Simulation summary

Formula  Symmetry  experiment  Functional  Volume [Å³ per atom]
tetragonal B2SO6  P4_32_12  -  PBE0  10.6
orthorhombic OsTeSe  Pca2_1  -  DFT-r2SCAN  20.0
NaTl2FeCl6  Fm-3m  -  r2SCAN+rVV10  25.1
rhombohedral Na2Cu7S8 (sodium copper sulfide)  R-3m  -  DFT-r2SCAN  17.0
TiBe4Zn  Cmmm  -  DFT-r2SCAN  10.4
PaNiGe  Pnma  -  DFT-r2SCAN  17.8
monoclinic AgHgO2 (silver mercury oxide)  P2_1/c  -  DFT-r2SCAN  15.2
Sr2CaWO6  R3m  Sr2CaWO6 (P21/c): volume 13.84 Å³/atom (293 K, diffraction)  DFT-r2SCAN  14.2
tetragonal Sm7Hg6Si2 (samarium mercury silicide)  I4/mmm  -  DFT-r2SCAN  26.4
AgVF7  P-1  -  r2SCAN+U  13.7
tetragonal Na3Fe4As4 (sodium iron arsenide)  P4mm  -  DFT-r2SCAN  20.1
rhombohedral IrF6 (iridium fluoride)  R-3  IrF6 (Pnma): volume 14.22 Å³/atom (diffraction)  DFT-r2SCAN  14.4
tetragonal Fe2Ru6AlSi3 (iron ruthenium aluminum silicide)  P4/mmm  -  DFT-r2SCAN  12.7
monoclinic MgFeMo2O8 (magnesium iron molybdenum oxide)  C2/m  -  r2SCAN+U  13.6
orthorhombic Y2BeO4 (yttrium beryllium oxide)  Pnma  volume 12.98 Å³/atom (diffraction)  DFT-r2SCAN  12.7
cubic intermetallic Li7Sn  Fm-3m  -  DFT-PBE  18.7